Calculations on TaCBr (R-3m) (no spin) with r²SCAN+rVV10 yield a mean atomic volume of 18 Å^3/atom.
Calculations on orthorhombic NdZn (No. 63) with DFT-r2SCAN yield a mean atomic volume of 25 Å^3/atom. Measurements on NdZn (Pm-3m) find a volume of 24.45 Å³/atom (diffraction).
Calculations on BaSiOTe2 (P212121) with HSE06+D3 yield a mean atomic volume of 27 Å^3/atom.
With optB86b-vdW, we obtain for monoclinic Ga2SnCl8 (No. 12) a mean atomic volume of 28 Å^3/atom.
Calculations on hexagonal manganese(II) oxide (MnO) (No. 187) with r²SCAN+U yield a mean atomic volume of 11 Å^3/atom. As measured, MnO (Fm-3m) has a volume of 10.98 Å³/atom (diffraction).
With DFT-r2SCAN, we obtain for orthorhombic Li3Mn6As5 (No. 44) a mean atomic volume of 19 Å^3/atom.
With DFT-r2SCAN, we obtain for tetragonal SmAgAs2 (No. 129) a mean atomic volume of 21 Å^3/atom.
Calculations on triclinic Hf4Nb2O13 (No. 2) with DFT-PBE yield a mean atomic volume of 16 Å^3/atom.
With DFT-PBE, we obtain for antifluorite magnesium plumbide a mean atomic volume of 28 Å^3/atom. Experimentally, it has a volume of 26.38 Å³/atom (293 K, diffraction).
Calculations on ZrMoI2Br4 (C2/m) with r²SCAN+U yield a mean atomic volume of 36 Å^3/atom.
Calculations on orthorhombic Cs2ZrTe3 (No. 63) with DFT-PBE yield a mean atomic volume of 47 Å^3/atom.
With DFT-r2SCAN, we obtain for rhombohedral W2Re2C3 (No. 166) a mean atomic volume of 11 Å^3/atom.
Calculations on orthorhombic CsTi2F9 (No. 74) with DFT-r2SCAN yield a mean atomic volume of 17 Å^3/atom.
With r²SCAN+rVV10, we obtain for orthorhombic Eu2CdBi2 (No. 36) a mean atomic volume of 32 Å^3/atom.
Calculations on hexagonal LiCaBi (No. 189) with DFT-PBE yield a mean atomic volume of 27 Å^3/atom.
With DFT-PBE, we obtain for orthorhombic zinc oxide (ZnO) (No. 62) a mean atomic volume of 14 Å^3/atom. When ZnO (P63mc) is measured, the volume is 11.80 Å³/atom (diffraction).